DFT results

formula  space group  case  method  remark  result  measured
ordered Sb2Se0.5S2.5  Cm  free-standing 2D crystal, 1 layer  PBE+D3(BJ)  -  cleavage energy Ecl 0.36 J/m²  -
CdCsI3  Pm-3m  -  MACE-MPA-0 (machine-learned potential)  -  highest Γ-point phonon frequency of the simulation cell 128.2 cm⁻¹  -
ordered GaP0.5As0.5  Pmn21  (100) facet, 3.9 Å film  HSE06@PBE  -  electron affinity (EA) 3.43 eV  -
Ni3Nb  Pmmn  Ta replacing Nb (Ta_Nb), 1 in 8  GGA-PBE  -  N(E) within ~0.4 eV of EF 0.655 states/eV per atom  -
PbSnSSe  R3m  -  HSE06@PBE  -  calculated direct band gap 0.152 eV  -
Sn2TiSe6  -  free-standing 2D crystal  GGA-PBE  -  N(E) within ~0.4 eV of EF 0.244 states/eV per atom  -
H2MnO2  -  neutral missing O atom (v_O) in a sheet, 35-atom cell  HSE  not the ground state; doubtful  electron affinity (EA) 1.27 eV  -
In2NP  -  (100)-oriented film, about 8 Å thick (on the ordered crystal's own axes), with As for the outermost P  HSEsol  -  calculated E_gap 1.59 eV  -
hcp Zn  P63/mmc  (10-10) facet, 11.3 Å film  DFT-LDA  doubtful: it includes the strain energy of another functional's geometry  γ_surf 1.51 J/m²  Zn (P63/mmc): mean surface energy 0.83 J/m² (at melting point)
Sn2Co3S2  R-3m  -  GGA-PBE  -  highest spin magnetic moment among all atomic sites 0.332 μ_B  ordered moment 0.3 μB (rhombohedral shandite, for Co, earlier transport measurements as cited)
ZnCdMgTe3  P3m1  -  GGA-PBE  -  calculated direct band gap 0.898 eV  -
Ge3SiO8  P2/m  -  r²SCANh  -  calculated largest energy gap near the Fermi level 3.542 eV; calculated highest occupied to lowest unoccupied eigenvalue gap 3.542 eV  -